Computed values

Within HSE06 hybrid DFT, Fe7Al2 in P-3m1 (+2.4% biaxial strain in the (0001) plane) is found to have a theoretical E_g of 0.00 eV.
As measured, unstrained WP2 (Cmc21) has a band gap of 0 eV (a metal, no gap). tungsten diphosphide (WP2) in C2/m (+3% uniaxial strain along [100]) was studied in r2SCAN meta-GGA, where its theoretical E_g equals 0.00 eV.
Within r2SCAN meta-GGA, CuAl2Se3I in Cm (at 4 GPa) is found to have a theoretical E_g of 1.72 eV.
Ag4SnBi in F-43m was studied in r²SCAN+SOC, where its theoretical E_g equals 0.00 eV.
In experiments on ScCuO2 (phase not stated), the band gap is 3.5 eV. Within DD-r²SCANH, hexagonal delafossite ScCuO2 is found to have a theoretical E_g of 4.10 eV.
Hf2Ti2CN in Cmmm was studied in DFT (PBEsol), where its theoretical E_g equals 0.00 eV.
Within HSE06 hybrid DFT, Lu2N in R-3m is found to have a theoretical E_g of 0.00 eV.
When unstrained AlP (F-43m) is measured, the band gap is 2.45 eV (300 K). zinc-blende aluminium phosphide (-3% biaxial strain in the (111) plane) was studied in HSE06 hybrid DFT, where its theoretical E_g equals 2.00 eV.
Measurements on RuSe2 (Pa-3) find a band gap of 0.9 eV. Within HSE12, ruthenium diselenide (RuSe2) in Pa-3 is found to have a theoretical E_g of 1.62 eV.
Ag2LiRhH6 in P-3m1 was studied in DFT (PBEsol), where its theoretical E_g equals 0.62 eV.
Within HSE06 hybrid DFT, Ta2VAlN2 in P4/nmm is found to have a theoretical E_g of 0.00 eV.
Within mBEEF, PbSi5C2 in Amm2 is found to have a theoretical E_g of 0.00 eV.
Within HSEsol, hexagonal-diamond germanium is found to have a theoretical E_g of 0.35 eV.
LaPt2Ag2 in Fmmm was studied in HSE06 hybrid DFT, where its theoretical E_g equals 0.00 eV.
FeSi-type PdAl (+1.5% shear strain between [110] and [001]) was studied in DFT (PBEsol), where its theoretical E_g equals 0.00 eV.
Within TASK, gallium niobate (GaNbO4) in I41md is found to have a theoretical E_g of 2.94 eV.
Within HSE06 hybrid DFT, CuTaAl6 in P4/mmm is found to have a theoretical E_g of 0.00 eV.
Within HSE06 hybrid DFT, GaB2P3 in P3m1 (at 8 GPa) is found to have a theoretical E_g of 0.49 eV.
In the lab, AgCNS (C2/c) shows a band gap of 3.4 eV (powder, nanostructure, diffuse reflectance). Within HISS, orthorhombic AgCNS is found to have a theoretical E_g of 4.00 eV.
PbAl2S4 in I422 was studied in HSE06 hybrid DFT, where its theoretical E_g equals 3.02 eV.
Within DFT (PBEsol), CsLiGeF6 in P312 (-3% biaxial strain in the (0001) plane) is found to have a theoretical E_g of 6.25 eV.
CdSn2I6 in C2/m (+1% uniaxial strain along [100], other dimensions held) was studied in HISS, where its theoretical E_g equals 2.49 eV.
Experimentally, unstrained NbC0.5 (alloy, orthorhombic) has a band gap of 0 eV (a metal, no gap). niobium subcarbide (Nb2C) in P-3m1 (-2.4% uniaxial strain along [0001]) was studied in DFT (PBEsol), where its theoretical E_g equals 0.00 eV.
Na2PbSnCl6 in R3 (-1% uniaxial strain along [0001]) was studied in HSE06 hybrid DFT, where its theoretical E_g equals 4.27 eV.
Ba4AsBiO in I4mm (on the lattice of Ba4SbBiO) was studied in r²SCAN0, where its theoretical E_g equals 2.11 eV.
Sr4Sb2O in I4mm (on the lattice of Sr4Bi2O) was studied in HSE06 hybrid DFT, where its theoretical E_g equals 1.62 eV.
Within PBEsol+DMFT, Ta4Nb3 in P6/mmm (-2.4% biaxial strain in the (0001) plane) is found to have a theoretical E_g of 0.00 eV.
Within DFT (PBEsol), Ba3SnS4 in Pmm2 (at 6 GPa) is found to have a theoretical E_g of 0.94 eV.
Within r²SCAN+D3(BJ), Ca2AsPS6 in R3 (-0.5% biaxial strain in the (0001) plane) is found to have a theoretical E_g of 2.64 eV.
Within HSE06 hybrid DFT, CdZn5S5Se in P3m1 is found to have a theoretical E_g of 2.37 eV.
In2AlGaAs2Sb2 in Pm (+3% biaxial strain in the (001) plane) was studied in HSE06 hybrid DFT, where its theoretical E_g equals 0.21 eV.
Within MGGAC, Er2BiS2 in I4/mmm is found to have a theoretical E_g of 0.00 eV.